First-principles data

With DFT-PBEsol, we obtain for Ag8Cu in P-1 an E_form of 0.04 eV per atom.

Calculations on Ta₃TiMo₅ intermetallic in Cm with SCAN+rVV10 (remark: doubtful: it includes the strain energy of another functional's geometry) yield an E_form of -0.13 eV per atom.

With PET-OMAD-S (machine-learned potential), we obtain for Ba₁₂AlZn₂ intermetallic in I4/m an E_form of -0.04 eV per atom.

Calculations on TcRb₂Br₂I₄ in C2/m with DFT-r2SCAN yield an E_form of -1.05 eV per atom.

With DFT-PBEsol, we obtain for PdPtS4 in Fdd2 an E_form of -0.24 eV per atom.

With DFT-HSE06, we obtain for GdCu₂In intermetallic in Fm3̄m (remark: doubtful: it includes the strain energy of another functional's geometry) an E_form of -0.35 eV per atom.

With PET-MAD-S 1.6 (machine-learned potential), we obtain for the titanium palladium silicide TiPdSi₂ in P4/mmm an E_form of -0.52 eV per atom.

Calculations on Co₂Pt₂Ni₅ intermetallic in C2/m with DFT-r2SCAN yield an E_form of -0.07 eV per atom.

Calculations on the francium sodium thallium chloride Fr₂NaTlCl₆ in Fm3̄m with DFT-PBEsol yield an E_form of -1.52 eV per atom.

With DFT-r2SCAN, we obtain for Hf₃ZrAl₂ intermetallic in P3̄m1 an E_form of -0.33 eV per atom.

With DFT-PBEsol, we obtain for LiAgHgSnS3Te in P1 an E_form of -0.43 eV per atom.

Calculations on Ti₄MnRh₃ intermetallic in P4/mmm with PET-OMat-S (machine-learned potential) yield an E_form of -0.68 eV per atom.

Calculations on the niobium chromium telluride NbCrTe₅ in P2₁/m with DFT-HSE06 (remark: doubtful: it includes the strain energy of another functional's geometry) yield an E_form of -0.44 eV per atom.

With DFT (LDA), we obtain for NaSe (disodium diselenide) in P6₃/mmc an E_form of -0.87 eV per atom. Experimentally, it has a formation enthalpy of -193.9 kJ/mol (reaction calorimetry in liquid ammonia).

Calculations on AlGa₄AsSb₄ in R3m with PET-MAD-S 1.6 (machine-learned potential) yield an E_form of -0.26 eV per atom.

Calculations on Ga₂Te₄S in C2/m with r2SCAN+rVV10 (remark: doubtful: it includes the strain energy of another functional's geometry) yield an E_form of -0.20 eV per atom.

Calculations on Ru₆Pt intermetallic in R3̄m with PET-OMAD-S (machine-learned potential) yield an E_form of 0.09 eV per atom.

Calculations on the barium lanthanum oxide Ba₃LaO₄ in I4/mmm with r2SCAN+D4 yield an E_form of -2.87 eV per atom.

With r2SCAN-L, we obtain for Zr₂HfS₃Te₃ in P1 (remark: doubtful: it includes the strain energy of another functional's geometry) an E_form of -1.36 eV per atom.

Calculations on YAlSi in P-62m with DFT (LDA) (remark: doubtful: it includes the strain energy of another functional's geometry) yield an E_form of -0.63 eV per atom.

Calculations on Ni₄Sr₂SiGe in P2₁/m with PET-OMat-S (machine-learned potential) yield an E_form of -0.45 eV per atom.

Calculations on Sr₂Mg₂GaSn intermetallic in Pmc2₁ with DFT-PBEsol yield an E_form of -0.46 eV per atom.

With SevenNet-0 (machine-learned potential), we obtain for the yttrium nickel phosphide Y₂NiP in Amm2 an E_form of -0.98 eV per atom.

With DFT-r2SCAN, we obtain for USbTe in P4/nmm (remark: doubtful: it includes the strain energy of another functional's geometry) an E_form of -0.89 eV per atom.